Simulation summary

formula & symmetry & case & method & result & measured \\
\hline
Cd1 Cr1 F6 Ga1 & P312 & - & SevenNet-l3i5 (machine-learned potential) & elastic stiffness c44 9.79 GPa; Poisson's ratio ν_H in the Hill approximation 0.359; aggregate compressional wave velocity V_P 3.293 km/s; transverse sound velocity v_t of the polycrystalline aggregate 1.543 km/s; Θ_D (elastic) 204.3 K & - \\
Ba1 Mo2 O4 & I41/amd & on the lattice of CaMo2O4 & rSCAN & maximum spin magnetic moment on a single atom 2.065 Bohr magnetons & - \\
Rh3CuAl2 & P4/mmm & - & PBEsol & lowest optical phonon frequency at Γ (imaginary shown as negative) 116.5 1/cm; phonon-induced electrical resistivity parallel to the basal plane at 300 K 7.748 μΩ-cm; e-ph resistivity at 300 K (I ∥ c) 11.99 μΩ-cm; dimensionless electron–phonon coupling λ_el-ph 0.191; average distance an electron travels between collisions at 300 K 15.10 nm & - \\
NbMoSeTe3 & P3m1 & - & rVV10 & average volume per atom 26 Å3/atom & - \\
B2 Co2 La1 & I4/mmm & - & r2SCAN & average DOS within approximately ±0.2 eV of the Fermi level 0.416 states/eV per atom; isotropically averaged Drude plasma energy 3.818 eV; unscreened plasma energy in the basal plane 3.577 eV; intraband plasma frequency ω_p (E ∥ c) 4.261 eV; ρ_0λ averaged over transport directions 14.76 10⁻¹⁶ Ω m²; bulk resistivity × MFP, basal plane 16.54 10⁻¹⁶ Ω m² & - \\
Ba1 O1 S1 Zn1 & P63mc & - & r2SCAN+D3(BJ) & E_form -2.0 eV atom⁻¹ & - \\
zinc-blende BP & F-43m & -2.4% uniaxial strain along [001] & PBEsol & lowest optical phonon frequency at Γ (imaginary shown as negative) 821.2 1/cm; mean κ_lat (T = 300 K) 532.8 W/(m K); basal-plane (⊥ c) lattice thermal conductivity at T = 300 K 535.0 W/(m K); κ_L along the c axis at 300 K 528.4 W/(m K); lattice thermal conductivity (κ_xx + κ_yy + κ_zz)/3 at 300 K with one isotope per element 600.4 W/(m K) & unstrained BP (F-43m): thermal conductivity = 350 W/(m K) (300 K), thermal conductivity = 490 W/(m K) (295 K, time-domain thermoreflectance); unstrained BP (zincblende, F-43m): thermal conductivity = 4.6 W/(cm K) \\
O1 Se1 Zr1 & P4/nmm & - & PBEsol & bulk modulus B 160 GPa & - \\